DFT results

When KCuF3 (I4/mcm) is measured, the volume is 13.48 Å³/atom (diffraction). Within rev-vdW-DF2, perovskite potassium trifluorocuprate(II) (space group I4/mcm, No. 140) is found to have an average volume per atom of 13.4 Å³ per atom. La3S4 (space group I-43d) was studied in vdW-DF2, where its net magnetic moment μ equals 0.00 μB per atom. When IrGe (Pnma) is measured, the volume is 15.37 Å³/atom (diffraction). IrGe (space group Pnma) was studied in PET-OMATPES (a learned potential that was trained on r²SCAN), at its own relaxed structure and not DFT's, where its average volume per atom equals 15.7 Å³ per atom. When Cu3VS4 (P-43m) is measured, the band gap is 1.55 eV (powder, optical spectroscopy). sulvanite Cu3VS4 (on the r2SCAN structure) was studied in mBJ, where its calculated Eg equals 1.24 eV. Experiment gives CaZn2N2 (P-3m1) a band gap of 1.9 eV (crystalline CaZn2N2, powder, 300 K, optical absorption). CaZn2N2 (space group P-3m1) (on the r2SCAN structure) was studied in r²SCAN0, where its calculated lowest direct bandgap equals 2.83 eV. As measured, KTaO3 (Pm-3m) has a shear modulus of 124 GPa, a Young's modulus of 316 GPa, a Poisson's ratio of 0.27, a C11 of 431 GPa (cubic, single crystal, 298 K) and a C12 of 102.7 GPa (cubic perovskite, single crystal, Brillouin scattering). KTaO3 (space group Pm-3m) was studied in LDA, where its effective isotropic shear modulus μ equals 135 GPa, its effective isotropic Young modulus Y equals 335 GPa, its Poisson's ratio of a randomly oriented polycrystal equals 0.244, its elastic stiffness constant C11 equals 490 GPa, its elastic stiffness constant C12 equals 82.0 GPa and its elastic stiffness constant C13 equals 82.0 GPa. TaMn2 Laves phase was studied in rVV10 (remark: in its own antiferromagnetic order), where its net magnetic moment μ equals 0.00 μB per atom. As measured, BaBr2 (Pnma) has a formation enthalpy of -2.607 eV/atom (C23, 298 K). orthorhombic BaBr2 (space group Pnma) was studied in rev-vdW-DF2, where its formation energy equals -2.32 eV per atom. When Ta (Im-3m) is measured, the shear modulus is 68.7 GPa (single crystal, resonant ultrasound spectroscopy), the Young's modulus is 185.7 GPa (isotropic), the Poisson's ratio is 0.342 (bcc, 298 K), the C11 is 267 GPa (bcc) and the C12 is 160 GPa (bcc, single crystal). Within MS2, Ta (space group Im-3m) is found to have an effective isotropic shear modulus μ of 67.5 GPa, an effective isotropic Young modulus Y of 183 GPa, a Poisson's ratio of a randomly oriented polycrystal of 0.354, an elastic stiffness constant C11 of 284 GPa, an elastic stiffness constant C12 of 172 GPa and an elastic stiffness constant C13 of 172 GPa. ZnBr2 (space group I41/acd) was studied in rev-vdW-DF2, where its calculated lowest direct bandgap equals 2.92 eV. Measurements on YB6 (Pm-3m) find a bulk modulus of 165.9 GPa (cubic CaB6-type, 300 K, synchrotron X-ray diffraction in diamond anvil cell). Within r²SCAN, cubic YB6 (yttrium hexaboride) (space group Pm-3m, No. 221) is found to have a compression modulus of 180 GPa. Within PBE+D3, monoclinic LiSrBO3 (space group P21/c, No. 14) is found to have a formation energy of -2.73 eV per atom. Experimentally, CsTbCdSe3 (Cmcm) has a = 4.261, b = 15.832, c = 11.11 Å (153 K, diffraction, on the paper's own axes). orthorhombic CsTbCdSe3 (space group Cmcm, No. 63) was studied in HSE06+D3, where its unit-cell edge length a equals 4.202 Å, its cell parameter along the b axis equals 15.536 Å and its c equals 10.971 Å. CsMnBr3 (space group P63/mmc) was studied in SCAN, where its effective isotropic shear modulus μ equals 6.98 GPa, its effective isotropic Young modulus Y equals 18.3 GPa, its Poisson's ratio of a randomly oriented polycrystal equals 0.310, its elastic stiffness constant C11 equals 29.7 GPa, its elastic stiffness constant C12 equals 10.3 GPa and its elastic stiffness constant C13 equals 5.7 GPa. orthorhombic Li2GeO3 (lithium metagermanate) (space group Cmc21, No. 36) was studied in r²SCAN+D4, where its formation energy equals -2.16 eV per atom. Within r²SCAN+D3, monoclinic Li2WO3(TeO3) (space group P21/c, No. 14) is found to have a formation energy of -2.04 eV per atom. Measurements on Y3Ga5O12 (Ia-3d) find a shear modulus of 92 GPa (garnet, single crystal, average from measured elastic constants, Brillouin scattering), a Young's modulus of 235 GPa (garnet, single crystal, average from measured elastic constants, Brillouin scattering), a Poisson's ratio of 0.28 (garnet, single crystal, average from measured elastic constants, Brillouin scattering), a C11 of 287 GPa (single crystal) and a C12 of 117.3 GPa (ultrasonic velocities). Within RPBE, yttrium gallium garnet (YGG) is found to have an effective isotropic shear modulus μ of 75.9 GPa, an effective isotropic Young modulus Y of 193 GPa, a Poisson's ratio of a randomly oriented polycrystal of 0.271, an elastic stiffness constant C11 of 231 GPa, an elastic stiffness constant C12 of 95.3 GPa and an elastic stiffness constant C13 of 95.3 GPa. As measured, Rh (Fm-3m) has a longitudinal speed of sound of 6190 m/s (fcc, 293 K), a transverse speed of sound of 3470 m/s, or 3.47 km/s and a Debye temperature of 480 K (fcc). Within vdW-DF-cx, Rh (elemental rhodium) is found to have a vL of 6.42 km/s, a transverse sound velocity of 3.68 km/s and a Debye temperature TD of 507 K. In the lab, LaNiO2 (P4/mmm) shows a = 3.958, c = 3.363 Å (infinite-layer tetragonal, 300 K, powder XRD). infinite-layer LaNiO2 was studied in PBE+D3, where its unit-cell edge length a equals 3.934 Å and its c equals 3.350 Å. As measured, IrSb3 (Im-3) has a formation enthalpy of -182 kJ/mol (powder, high-temperature direct synthesis calorimetry). skutterudite iridium triantimonide was studied in revPBE, where its formation energy equals -0.32 eV per atom. Measurements on NbCo2 (Fd-3m) find a volume of 12.95 Å³/atom (diffraction). C15 NbCo2 was studied in vdW-DF2, where its average volume per atom equals 13.5 Å³ per atom. When Si (Fd-3m) is measured, the volume is 20.02 Å³/atom (diffraction). diamond cubic Si (space group Fd-3m) was studied in PBE+D3, where its average volume per atom equals 19.9 Å³ per atom. Within RPBE, CoFe2O4 (space group Imma) is found to have a unit-cell edge length a of 6.002 Å, a cell parameter along the b axis of 5.902 Å and a c of 8.494 Å. Within rev-vdW-DF2, CeSn3 (space group Pm-3m) is found to have an elastic stiffness constant C33 of 91.7 GPa, an elastic stiffness constant C44 of 44.8 GPa and an elastic stiffness constant C66 of 44.8 GPa. When RbCl (Fm-3m) is measured, the zone-centre TO phonon is 119 cm⁻¹ (far-infrared spectroscopy). Within HSE, rock-salt rubidium chloride is found to have a TO(Γ) frequency of 106 cm-1. In experiments on RbCu2VS4 (Ama2), a = 7.382, b = 18.187, c = 5.413 Å (293 K, diffraction, on the paper's own axes). Within HSE, RbCu2VS4 (space group Ama2) is found to have a unit-cell edge length a of 7.531 Å, a cell parameter along the b axis of 18.595 Å and a c of 5.444 Å. Within RPBE, dwornikite (NiSO4·H2O) is found to have a formation energy of -0.97 eV per atom. rock-salt lanthanum monoantimonide (space group Fm-3m, No. 225) was studied in B3LYP, where its calculated lowest direct bandgap equals 1.06 eV. Pb5(PO4)3Cl (space group P63/m) was studied in HSEsol, where its calculated Eg equals 4.47 eV. Experimentally, ThO2 (Fm-3m) has a formation enthalpy of -1227 kJ/mol (cubic). cubic ThO2 (thorium(IV) oxide) (space group Fm-3m, No. 225) was studied in revPBE, where its formation energy equals -3.71 eV per atom. As measured, GaS (P63/mmc) has a band gap of 2.5 eV. β-gallium monosulfide (on the r2SCAN+rVV10 structure) was studied in DD-r²SCANH with spin-orbit coupling, where its calculated Eg equals 2.78 eV. orthorhombic CeNiC2 (space group Amm2, No. 38) was studied in r²SCAN, where its elastic stiffness constant C33 equals 251 GPa, its elastic stiffness constant C44 equals 116 GPa and its elastic stiffness constant C66 equals 74.0 GPa.